DFT results

With MS2, we obtain for layered perovskite RuSr2O4 [I4/mmm, tetragonal] a lattice constant a of 3.891 Å and a lattice constant c of 12.663 Å. Experiment gives it a = 3.871, c = 12.74 Å (K2NiF4 type, tetragonal, powder, diffraction). Calculations on weissbergite (TlSbS2) [P-1, triclinic] with DFT (PBEsol) yield a volume of 25.8 Å³ per atom. In experiments on TlSbS2 (P-1), the volume is 26.66 Å³/atom (diffraction). With r2SCAN+D3, we obtain for α-SnSe (remark: of the electrons alone, at long wavelengths) a refractive index of 3.85 and a birefringence of 0.251. When SnSe (Pnma) is measured, the refractive index is 3.595 (long-wavelength limit, n infinity). With r2SCAN+D3, we obtain for OsTe2 [Pa-3, cubic] a theoretical band gap of 0.00 eV. Calculations on KBH4 [P42/nmc, tetragonal] with SCAN yield a formation energy of -0.47 eV per atom. Measurements on KBH4 (Fm-3m) find a formation enthalpy of -227.4 kJ/mol (298 K). With rev-vdW-DF2, we obtain for cubic Gd2O3 a spin moment of Gd of 6.79 μB. Calculations on Ce2O3 [P-3m1] with hybrid DFT (HSE06) yield a formation energy of -3.56 eV per atom. In experiments on it, the formation enthalpy is -3.7233 eV/atom (hexagonal, 298.15 K, oxygen bomb calorimetry). With revPBE, we obtain for Ga3Nd3Ge2O10S3 [P-62c, hexagonal] a lattice constant a of 10.266 Å and a lattice constant c of 7.465 Å. Experiment gives it a = 10.016, c = 7.337 Å (hexagonal, single crystal). Calculations on SnZrS3 [Pnma, orthorhombic] with r2SCANh yield a lattice constant a of 9.447 Å, a lattice constant b of 3.738 Å and a lattice constant c of 14.173 Å. Measurements on SnZrS3 (Pnma) find a = 9.188, b = 3.717, c = 13.839 Å (diffraction, on the paper's own axes). Calculations on hexagonal CuSe with optB86b-vdW yield a lattice constant a of 4.007 Å and a lattice constant c of 17.367 Å. Experiment gives it a = 3.94, c = 17.25 Å (klockmannite, approximately B18 type, subcell; superstructure a'=12a). Calculations on CsIO3 [R3m] (on the r2SCAN structure) with G₀W₀@HSE06 yield a theoretical least direct gap of 5.85 eV. Experimentally, it has a band gap of 4.2 eV (powder). Calculations on Mo2FeRbO8 [P-3m1, trigonal] with RPBE yield a spin moment of Fe of 3.84 μB. In experiments on Mo2FeRbO8 (P-3), the ordered moment is 3.9 μB (for Fe).